DFT results

| formula | symmetry | functional | remark | formation enthalpy [eV per atom] | lab value |
|---|---|---|---|---|---|
| ReBaF6 | R-3 | DFT (LDA) | doubtful: it includes the strain energy of another functional's geometry | -2.86 | - |
| HgIn2O4 | Fd-3m | DFT-HSE06 | - | -1.27 | - |
| GaNiPt2 | P4/mmm | DFT-PBEsol | - | -0.45 | - |
| CdCu2SiSSe3 | Cm | TPSS | doubtful: it includes the strain energy of another functional's geometry | -0.36 | - |
| Sc4TiMnNi6 | P-3m1 | DFT-PBEsol | - | -0.43 | - |
| Sn5Ge2C3 | R3m | rSCAN | doubtful: it includes the strain energy of another functional's geometry | 0.60 | - |
| TiMg2O4 | I4/mmm | DFT-PBEsol | - | -2.62 | TiMg2O4 (Fd-3m): formation enthalpy = -2164 kJ/mol (298 K) |
| Nb4CoNi3Si4 | Pm | MACE-MPA-0 (machine-learned potential) | - | -0.73 | - |
| BeK4AsP | R3m | DFT-r2SCAN | - | -0.54 | - |
| GaAgSe2 | P3m1 | DFT-HSE06 | doubtful: it includes the strain energy of another functional's geometry | -0.40 | GaAgSe2 (I-42d): formation enthalpy = -239.4 kJ/mol (298 K, EMF) |
| Ga2Al2As3Sb | P3m1 | DFT-r2SCAN | - | -0.45 | - |
| C6H9N3S2 | P2_1 | rVV10 | - | -0.11 | - |
| HZn2PSe5 | P-1 | DFT-PBEsol | - | -0.25 | - |
| RhGe | F-43m | DFT-r2SCAN | doubtful | -0.04 | RhGe (Pnma): formation enthalpy = -113.8 kJ/mol (direct synthesis calorimetry) |
| Cu5Sc | F-43m | r2SCAN+SOC | - | -0.17 | - |
| AlIr6Zr | P4/mmm | DFT-HSE06 | - | -0.67 | - |